{"compound": "CsCl-type RbBr", "method": "DFT-LDA", "cell volume per atom [A^3/atom]": 31, "measured": "RbBr (Fm-3m): volume 40.65 Å³/atom (diffraction)"}
{"compound": "zinc-blende BeSe", "space_group": "F-43m", "system": "ε_[110] = -2.4%, uniaxial", "method": "SCAN", "cell volume per atom [A^3/atom]": 17}